[r2SCAN] orthorhombic Zn₂Hg₂MgTe₅ in Imm2, #44: calculated minimum direct energy gap = 0.733 eV
[GW (G0W0 from HSE06)] cubic SrKSb in F4̄3m, #216: calculated minimum direct energy gap = 2.644 eV
[GW (G0W0 from r²SCAN)] orthorhombic Al₃Ga₂P₄As in Imm2, #44, at 8 GPa: calculated minimum direct energy gap = 2.247 eV
[DD-RSH-CAM] tetragonal KN₃: calculated minimum direct energy gap = 7.907 eV
[HSE06] monoclinic PbSn₂GeSe₂Te₂ in Pm, #6, +0.8% biaxial strain in the (001) plane: calculated minimum direct energy gap = 0.761 eV
[DD-RSH-CAM] monoclinic Al₂Sc₂InYN₆ in Cm, #8, +3% shear strain between [001] and [010]: calculated minimum direct energy gap = 2.905 eV
[B3PW91] trigonal Ca₂SrBaO₂Te₂ in P3m1, #156, +2.4% biaxial strain in the (0001) plane: calculated minimum direct energy gap = 3.447 eV
[rev-vdW-DF2] 2H-WSe₂, +3.6% shear strain between [11-20] and [0001]: calculated minimum direct energy gap = 1.515 eV; vs measured: unstrained WSe2 (P63/mmc): smallest direct gap = 1.62 eV (300 K, piezoreflectance)
[PBEsol] trigonal GaIn₂N₃ in P3̄m1, #164, on the lattice of Sc2GaN3: calculated minimum direct energy gap = 1.422 eV
[PBEsol] orthorhombic ZnCd₂S₃ in Cmc2₁, #36: calculated minimum direct energy gap = 1.292 eV
[RS-DDH] Lu2C3N6 in R-3c, +1.6% uniaxial strain along [1-100]: calculated minimum direct energy gap = 6.412 eV
[HSE06] K2NaLiSSe in Pmm2, +1% biaxial strain in the (100) plane: calculated minimum direct energy gap = 3.464 eV